1. PdNiGe2 (Pmn21), (100) surface, 7.0 Å film: DFT-r2SCAN theoretical electronic band gap 0.00 eV
2. GaBNP (Pmn2_1): DFT-PBEsol theoretical electronic band gap 0.87 eV
3. CoCu3Al2 (R-3m), (11-20) surface, 5.8 Å film: DFT-PBEsol theoretical electronic band gap 0.00 eV
4. Sn3Ge5 (P-43m): PBE+SOC theoretical electronic band gap 0.00 eV
5. Y2TaNbO8 (C2): DFT (LDA) theoretical electronic band gap 3.64 eV
6. HfTe2 (Fd-3m), (001) surface plane, 14.1 Å slab: DFT-PBE theoretical electronic band gap 0.00 eV
7. half-Heusler LuPtBi: DFT-PBE theoretical electronic band gap 0.00 eV
8. Sr3P4 (Fdd2), (010) surface, 8.6 Å film: optB88-vdW theoretical electronic band gap 1.02 eV
9. Al3AsSb2 (Imm2): PBE+D3 theoretical electronic band gap 1.10 eV
10. CdSe, (110) film, about 8 Å thick, with Te for the outermost Se: HSEsol theoretical electronic band gap 0.00 eV
11. MgGeN2 (P3m1), (11-20) surface plane, 6.5 Å slab: HSE06@PBE theoretical electronic band gap 2.15 eV [experiment: MgGeN2 (Pna21): band gap 4.28 eV (film, optical transmittance)]
12. La2Au6SnSiAl2 (C2/m): DFT (LDA) theoretical electronic band gap 0.00 eV
13. hexagonal WSi2 (P6222): HSEsol theoretical electronic band gap 0.49 eV [experiment: WSi2 (hexagonal, P6222): band gap 0.4 eV (film, from temperature dependence of resistivity, resistivity versus temperature)]
14. Pb2HfZrO6 (Pmm2): PBEsol0 theoretical electronic band gap 3.80 eV
15. ZnSiN2 (R3m), (11-20) surface plane, 7.6 Å slab: HSE06@PBE theoretical electronic band gap 2.48 eV
16. BiSbS3 (Pnma), nanosheet, 2 monolayers: HSE06@PBE theoretical electronic band gap 1.94 eV
17. FeCoSi4 (R-3m), (11-20) surface plane, 5.7 Å slab: DFT-PBE (remark: doubtful) theoretical electronic band gap 0.00 eV
18. ZrO2, film with its surfaces parallel to the (001) planes, ~8 Å thick, outermost Zr replaced by Ge: HSE06@PBE theoretical electronic band gap 4.41 eV
19. SiO2 (Cc), (010) surface, 8.8 Å film: PBE0@PBE theoretical electronic band gap 4.34 eV [experiment: bulk SiO2 (phase not stated): band gap 9.0 eV (indirect)]
20. Mg2ZnCdW4O16 (C2): HSE06@PBE theoretical electronic band gap 4.91 eV
21. Ta2W4C5N (Cm): DFT-r2SCAN theoretical electronic band gap 0.00 eV
22. InGaAlP3 (C2221): HSE06@PBE theoretical electronic band gap 2.24 eV
23. GeSi2 (C2/m), (100) surface plane, H-passivated thin film, t = 17.5 Å: DFT-PBEsol theoretical electronic band gap 0.67 eV
24. Ga5AlN6 (P31m), (10-10) surface, 14.4 Å film: PBE0@PBE theoretical electronic band gap 3.90 eV